Computed values

DD-RSH-CAM run on tetragonal PbTiO3 (space group P4mm), As on O's site, on the 1b site with 1 Ti neighbours at a mean 1.76 Å finished: distance from the As atom to its nearest neighbour, O (charge +5) = 1.73 Å, displacement of the As atom from the lattice site (charge +5) = 1.89 Å, distance from the As atom to its nearest neighbour, O (charge +3) = 1.80 Å, displacement of the As atom from the lattice site (charge +3) = 1.20 Å, distance from the As atom to its nearest neighbour, Ti (charge -1) = 2.35 Å, displacement of the As atom from the lattice site (charge -1) = 0.09 Å
transition-state theory on optB88-vdW//r²SCAN+rVV10 run on bare TiN(100), reaction Ru(EtCp)(dmpd) → Ru(EtCp)* + dmpd* (Ru(EtCp)(dmpd) = (2,4-dimethylpentadienyl)(ethylcyclopentadienyl)ruthenium) at a full inhibitor layer of bis(dimethylamino)dimethylsilane (bound by SiMe2(NMe2)2 → SiC4H12N* + C2H6N*; 1.1 per nm²), less one molecule per cell,, 1.78 nm² cell, gas at 10 Pa (remark: not checked against measurements; from a constrained structure, not a true saddle; its electronic state is in doubt; with estimated vibrations) finished: log10 of the net rate per site in s⁻¹, ignoring competing reactions (150 °C) = -15.5, log10 of the net rate per site in s⁻¹, ignoring competing reactions (250 °C) = -12.8, log10 of the net rate per site in s⁻¹, ignoring competing reactions (350 °C) = -10.9
r²SCAN run on MgRh6P4 (space group P-6m2) finished: lattice constant a = 7.026 Å, lattice constant c = 3.533 Å [experiment: a = 7.029, c = 3.519 Å (X-ray diffraction)]
transition-state theory on optB88-vdW//r²SCAN+rVV10 run on pristine Mo(110), reaction [C2H5S]* + MoCl5 → Cl* + [C2H5S]MoCl4 at a full inhibitor layer of ethanethiol (bound by EtSH → C2H5S* + ½ H2; 5.9 per nm²), 1.54 nm² cell, gas at 10 Pa (remark: not checked against measurements; each molecule is taken to wait as the bound ion; from a constrained structure, not a true saddle; the products lie above the transition state; the top may be a constrained point on the way into the layer; with estimated vibrations) finished: log10 of the reaction probability per collision (400 °C) = -0.4
GGA-PBEsol run on HfO2 (polar orthorhombic, Pca2_1) co-doped with La on 12.5% and Ge on 6.25% of cation sites, with charge-compensating vacancies on 3.12% of the O sublattice, stress-free, one quasi-random Hf26La4Ge2O62 cell (remark: not checked against measurements; the polar phase is strongly distorted) finished: mean optical permittivity = 5.01
PBE0-D3(BJ) on r²SCAN+rVV10 geometries run on amorphous SiOCN with 11% H (modelled as Si40O40N18C10H14), reaction Si-O + H2O → Si-OH + H-O of one molecule with one Si-O bond, at one 1.63 Å bond picked as typical, with the attacked Si bonded to 2 O, 1 N and 1 C, and the leaving O to 2 Si at an angle of 126° to the bond (remark: barely checked against measurements; the glass is a bond-switching model; probably about 0.2 eV too low, to judge by coupled cluster on molecules; the attacked bond doesn't fully break) finished: transition-state energy (relative to the free gas and the empty glass) = 1.33 eV, activation barrier (from the molecule's lowest state beside the bond) = 2.07 eV
transition-state theory on HSE06-D3(BJ)//r²SCAN+rVV10 run on amorphous Si3N4 with surface densities of 4.3 NH2 and 4.3 NH per nm², reaction Ru(tmm)(CO)3 → Ru(tmm)(CO)2* + CO (Ru(tmm)(CO)3 = tricarbonyl(trimethylenemethane)ruthenium) at a full inhibitor layer of benzenethiol (bound by PhSH + NH2* → C6H5S* + NH3; 3.4 per nm²), 1.16 nm² cell, gas at 10 Pa (remark: not checked against measurements; a higher saddle may lie on the way; from a constrained structure, not a true saddle; its edge-sharing tetrahedra may be unusually reactive; one patch of a glass that a learned potential made; the slab has a lower form; with estimated vibrations) finished: log10 of the net rate per site in s⁻¹, ignoring competing reactions (150 °C) = -31.9, log10 of the net rate per site in s⁻¹, ignoring competing reactions (250 °C) = -25.9, log10 of the net rate per site in s⁻¹, ignoring competing reactions (350 °C) = -21.7
optB88-vdW//rev-vdW-DF2 run on reaction tmeda* → CH3N(CH3)CH2CHN(CH3)CH3* + H* on Ni(111), tmeda: tetramethylethylenediamine (remark: not checked against measurements) finished: reaction energy (each species adsorbed separately) = -0.15 eV
r²SCAN+rVV10 run on 3-atom Cu cluster on hydroxylated monoclinic HfO2(-111), with 2.3 terminal OH and 2.3 bridging OH per nm², unreacted with the surface (remark: this method missed its lab check) finished: energy of the heaped or upright form less the flat-lying form = 0.47 eV
HSE06-D3(BJ) on r²SCAN+rVV10 geometries run on one He atom on free-standing monolayer 1H-MoS2 with two S vacancies, one in each face and as close as they can be (remark: r2SCAN+rVV10 missed its lab check on the few such cases measured) finished: adsorption energy (in its physisorption well, negative if bound) = -0.038 eV
transition-state theory on optB88-vdW//r²SCAN+rVV10 run on bare Ru(0001), reaction Hf(NMe2)4 → C8H23HfN4* + H* (by C-H scission; Hf(NMe2)4 = tetrakis(dimethylamido)hafnium) at a full inhibitor layer of 1,2,4-triazole (bound by triazole → C2H3N3*; 3.8 per nm²), less one molecule per cell,, 1.57 nm² cell, gas at 10 Pa (remark: not checked against measurements; an unconfirmed saddle; with estimated vibrations) finished: log10 of the rate constant of the reaction from the adsorbed state in s⁻¹ (250 °C) = 2.8
GGA-PBEsol run on the Σ19 (532)[-111] symmetric tilt grain boundary in bcc Nb (remark: not checked against measurements; may depend on the cell's size) finished: work of separation = 4.27 J/m²
r²SCAN + Boltzmann transport run on Heusler LiIrGa2 (remark: this method missed its lab check) finished: electron mean free path at 295 K, as ρλ over the phonon-limited resistivity = 4.72 nm, current-weighted electron mean free path at 295 K = 5.37 nm
DFT-LDA run on Al-substituted rutile TiO2 with interstitial hydrogen (8-f.u. supercell, 1 Al_Ti, 1 H_i), lowest arrangement found, (110) film at 0% biaxial strain, space group P1, the ideal rutile cell's axes a ≤ b, single domain at 0 K and fixed strain (remark: the same calculation in r2SCAN+rVV10 missed its lab check; the cell is polar, so this may be a frozen ferroelectric's response; undoped rutile TiO2 comes out much too soft) finished: lowest principal static permittivity = 73.1, middle principal static permittivity = 122, highest principal static permittivity = 160
LAK on r²SCAN geometries run on low-density amorphous structure of InGaZnO4 at 5.53 grams per cubic centimetre, Ga atom (neighbours O at 1.80, 1.80, 1.88 and 1.91 Å; nearest metal Zn at 2.97 Å; 2.62 Å from the defect) at an O vacancy (charge +2; the missing O was bonded to 2 In and 1 Ga; nearest metals In at 2.1 Å, In at 2.5 Å, Ga at 2.6 Å, Ga at 3.2 Å and Zn at 3.6 Å) (remark: such values missed their lab check; a learned potential made the glass; includes a lasting rearrangement of the glass) finished: quadrupole coupling C_Q of ⁷¹Ga = -27.7 MHz, field-gradient asymmetry η = 0.74
r²SCAN run on GaN, vacancy-assisted diffusion of substitutional Y on Ga sites, path: the lowest for long-range travel within one plane, charge -3 (remark: not checked against measurements) finished: migration barrier = 2.51 eV